DFT results

* K1 Li1 S6 Ta2 (Cmmm): GGA-PBEsol mean atomic volume 20.6 Å3/atom
* half-Heusler ScAuSn (F-43m): GGA-PBE mean atomic volume 23.0 Å3/atom [experiment: volume 22.04 Å³/atom (diffraction)]
* La1 Na1 O6 Ti2 (I4̄2m), +2.4% biaxial strain in the (001) plane: GGA-PBEsol mean atomic volume 11.8 Å3/atom
* N4 Nb3 Zr1 (C2/m): LDA mean atomic volume 10.7 Å3/atom
* VTaCSi (R3m): r²SCAN mean atomic volume 12.8 Å3/atom
* Al1 Bi2 Ga1 (P4̄m2), -2% uniaxial strain along [001]: GGA-PBE mean atomic volume 33.2 Å3/atom
* Al1 Co2 Ti1 (P4/mmm): LDA mean atomic volume 11.6 Å3/atom
* Cr2 Mo1 Si6 (C222), +0.5% biaxial strain in the (010) plane: MACE-MPA-0+D3(BJ) (machine-learned potential) mean atomic volume 12.3 Å3/atom
* CuSn2ZnO4 (P4mm): r2SCAN+rVV10 mean atomic volume 14.1 Å3/atom
* Sn1 Ta1 (P6₃mc): GGA-PBEsol mean atomic volume 23.6 Å3/atom
* Ni1 Si2 (Fm3̄m), +1.5% biaxial strain in the (001) plane: PET-MAD-S 1.6 (machine-learned potential) mean atomic volume 13.1 Å3/atom [experiment: unstrained Ni1 Si2 (Fm-3m): volume 13.17 Å³/atom (diffraction)]
* YVZr2 (P3m1): GGA-PBE mean atomic volume 23.1 Å3/atom
* rutile ZnF2 (P42/mnm), -3% uniaxial strain along [001]: PBE+D3 mean atomic volume 11.9 Å3/atom [experiment: unstrained ZnF2 (P42/mnm): volume 11.56 Å³/atom (diffraction)]
* H3 In1 Sr1 (Pm3̄m): GGA-PBEsol mean atomic volume 14.7 Å3/atom
* Fe4 Si4 Tm3 (Immm): GGA-PBE mean atomic volume 15.9 Å3/atom
* C1 O4 Si1 (F4̄3m): PBE+rVV10L mean atomic volume 13.5 Å3/atom